Simulation summary

DFT (PBE) gives CuInW2O8 (C2/c) (remark: doubtful: it includes the strain energy of another functional's geometry) a formation energy of -1.8 eV per atom.

DFT (PBEsol) gives trigonal Ti$_3$Nb$_3$Al$_2$C$_4$ (P3m1) (biaxially strained by +0.5% in the (0001) plane) a strain normal to the (0001) plane of -0.365 %.

revTPSS predicts that VSi5C6 (P-4m2) (at 5 GPa) has a density of states within about 0.4 eV of the Fermi level of 0.171 states/eV per atom.

MACE-MPA-0 (machine-learned potential) gives rhombohedral SrAl$_2$PbO$_6$ (R32) a formation energy of -2.4 eV per atom.

EAM (force field) gives orthorhombic Mg$_2$Cu (Fddd) (remark: doubtful: it relaxed to a cell whose proportions differ from the given one's by over 8%) a volume of 20 Å³ per atom. In experiments on Mg2Cu (Fddd), the volume is 18.22 Å³/atom (diffraction).

MACE-MPA-0 (machine-learned potential) gives rhombohedral Ga$_3$AlO$_6$ (R3) (biaxially strained by -1.5% in the (0001) plane) an energy relative to the unstrained cell of 6.468 meV/atom and a mean in-plane stress, positive in tension of -7.311 GPa.

MS2 predicts that monoclinic Pd$_2$GeSi (P2$_1$/m) has a density of states within about 0.2 eV of the Fermi level of 0.271 states/eV per atom.

DFT (r2SCAN) gives MoRuN (I-4m2) a density of states within about 0.2 eV of the Fermi level of 0.787 states/eV per atom.

RPBE gives Pd (Fm-3m) a density of states within about 0.2 eV of the Fermi level of 2.304 states/eV per atom and a mean Fermi velocity of 2.592 10⁵ m/s.

rSCAN predicts that monoclinic Ir$_2$PtNiSi$_4$ (Pm) (-3% (100) biaxial strain, out-of-plane dimension fixed) has a density of states within about 0.2 eV of the Fermi level of 0.229 states/eV per atom.

rVV10 gives rhombohedral Ge$_2$C$_3$ (R3m) (-3% (0001) biaxial strain, out-of-plane dimension fixed) a calculated band gap of 0.0 eV.

PET-OMat-S (machine-learned potential) gives tetragonal PdNiAl$_4$ (P4/mmm) a lowest optical phonon at the zone centre (negative if imaginary) of 101.2 cm⁻¹.